Compound & Symmetry & Case & Functional & Remark & Result & expt. \\
\hline
InAuBr$_{4}$ & C2/m, No. 12 & - & DFT-LDA & - & calculated direct band gap 0.373 eV & - \\
T′-phase CuLa$_{2}$O$_{4}$ & - & +1.2% [110] uniaxial strain & DFT (PBEsol) & - & lattice parameter a 3.982 Å; c 12.47 Å; density ρ 6.810 g/cc; mean nearest-neighbour (NN) spacing 2.202 Å; d$_{min}$(La–first shell) 2.360 Å; longest center-to-vertex distance in the La coordination polyhedron 2.360 Å & unstrained CuLa2O4 (Cmce): density = 7.03 g/cm³ (single crystal, annealed in N2); unstrained CuLa2O4 (tetragonal, I4/mmm): a = 3.81, c = 13.18 Å \\
calcite-type ScBO$_{3}$ & R$\bar{3}$c, No. 167 & - & revPBE & - & V/N 10.5 Å³ per atom & volume = 9.93 Å³/atom (diffraction) \\
3C-Ag & - & - & revPBE & - & V/N 18.4 Å³ per atom & volume = 17.06 Å³/atom (diffraction) \\
ZnMgO$_{2}$ & R$\bar{3}$m, No. 166 & -1.5% [11$\bar{2}$0] uniaxial strain & PBEsol+D3 & - & calculated energy band gap 2.40 eV & ZnMgO2 (alloy, P63mc): band gap = 4.5 eV (film) \\
AlGa$_{2}$Sc$_{3}$N$_{6}$ & Cm, No. 8 & - & DFT (PBEsol) & - & electron effective mass 0.41 m_0 & - \\
TiSSe & P$\bar{3}$m1, No. 164 & -1% [1$\bar{1}$00] uniaxial strain & PBE+D3(BJ) & - & lattice parameter a 3.388 Å; c 11.43 Å; density ρ 4.617 g/cc; mean nearest-neighbour (NN) spacing 2.468 Å; d$_{min}$(Ti–first shell) 2.414 Å; longest center-to-vertex distance in the Ti coordination polyhedron 2.528 Å & - \\
Nb$_{3}$Ti$_{5}$ & Pm, No. 6 & - & SevenNet-0 (machine-learned potential) & - & lowest zone-centre optic mode frequency (negative when imaginary) -28.36 cm^-1 & - \\
Zn$_{3}$HgCdS$_{5}$ & R3m, No. 160 & - & PET-OMat-S (machine-learned potential) & - & V/N 22.6 Å³ per atom & - \\
MoSeTe & - & two-dimensional crystal & DFT (PBE) & - & calculated direct band gap 1.390 eV & - \\
MoPBr & P$\bar{6}$m2, No. 187 & pressure: 3 GPa & r2SCAN+rVV10 & - & calculated energy band gap 0.00 eV & - \\
WS$_{2}$ & - & two-dimensional crystal & revPBE & - & electron affinity χ 3.76 eV & - \\
FeMnMo$_{4}$B$_{4}$ & P4/m, No. 83 & - & SevenNet-0 (machine-learned potential) & without LO-TO splitting & ω$_{max}$(Γ) 708 cm^-1 & - \\
ordered TlGaSe₀.₅S₀.₅Te & - & free-standing 2D crystal & DFT (PBE) & doubtful & electron affinity χ 4.04 eV & - \\
AlGa$_{2}$InSb$_{4}$ & Cm, No. 8 & - & DFT-LDA & doubtful: it includes the strain energy of another functional's geometry & formation energy per atom -0.10 eV/atom & - \\
AlGa$_{4}$As$_{5}$ & Cm, No. 8 & - & DFT (PBEsol) & - & calculated direct band gap 0.389 eV & Al0.2Ga0.8As (alloy, F-43m): band gap = 1.7 eV (film, host layers of quantum well solar cell) \\
Ta3MoSe8 & - & sheet & DFT (PBEsol) & - & WF 4.74 eV & - \\
PtMnTe$_{2}$ & Pmma, No. 51 & +2% [100] uniaxial strain & DFT (PBEsol) & - & lattice parameter a 5.626 Å; unit cell dimension b 4.111 Å; c 7.201 Å; density ρ 10.07 g/cc; mean nearest-neighbour (NN) spacing 2.752 Å; d$_{min}$(Mn–first shell) 2.736 Å & - \\
Ge$_{2}$HfSiN$_{4}$O$_{2}$ & P1, No. 1 & - & DFT (PBE) & - & electron effective mass 0.44 m_0 & - \\
PbSi$_{2}$N$_{4}$ & I$\bar{4}$2d, No. 122 & - & SevenNet-0 (machine-learned potential) & without LO-TO splitting & ω$_{max}$(Γ) 808 cm^-1 & - \\
BiSBr & - & sheet, +1.5% biaxial strain in its plane & r2SCAN meta-GGA & - & calculated energy band gap 1.91 eV & - \\
Nb$_{3}$HfO$_{8}$ & C2/m, No. 12 & - & DFT (PBE) & - & V/N 12.2 Å³ per atom & - \\
AlN & Fm-3m & -1% biaxial strain in the (001) plane & MEAM (force field) & without LO-TO splitting & ω$_{max}$(Γ) 506 cm^-1 & AlN (F-43m): highest zone-centre phonon = 646 cm⁻¹ (film, infrared spectroscopic ellipsometry) \\
Sn3CGe2 & I-4m2 & +2.25% biaxial strain in the (001) plane, other dimensions held & MACE-MPA-0 (machine-learned potential) & - & energy relative to the unstrained structure 10.64 meV per atom; direction-averaged in-plane stress σ$_{ip}$ (positive for tension) 2.934 GPa & - \\
VHfN$_{2}$ & P4/mmm, No. 123 & ferromagnetic (001) planes stacked antiferromagnetically & DFT (PBEsol) & doubtful & max. atomic spin moment m$_{s}$ 0.920 μ_B & - \\
CdMgSSe & R3m, No. 160 & - & revPBE & - & calculated energy band gap 0.82 eV & - \\
ScSrGeH & P$\bar{6}$m2, No. 187 & - & DFT (PBE) & - & formation energy per atom -0.56 eV/atom & - \\
AlV$_{4}$C$_{3}$ MAX phase & P6$_{3}$/mmc, No. 194 & - & DFT (PBEsol) & - & average DOS within approximately ±0.4 eV of the Fermi level 0.389 states/eV per atom & - \\
NbZr$_{2}$Ta$_{3}$N$_{3}$ & Cm, No. 8 & +0.5% biaxial strain parallel to (001) & DFT (PBEsol) & - & V/N 13.9 Å³ per atom & - \\
Sc2InAlGaN5 & Cm & +3% biaxial strain in the (001) plane, other dimensions held & DFT (PBE) & doubtful & energy relative to the unstrained structure 26.58 meV per atom & - \\
MoVLa$_{2}$N$_{4}$ & P$\bar{6}$m2, No. 187 & - & DFT (PBEsol) & - & formation energy per atom -1.01 eV/atom & - \\
Al$_{3}$P$_{2}$As & Imm2, No. 44 & -1.5% [001] uniaxial strain & HSE06@PBE & - & calculated direct band gap 2.277 eV & - \\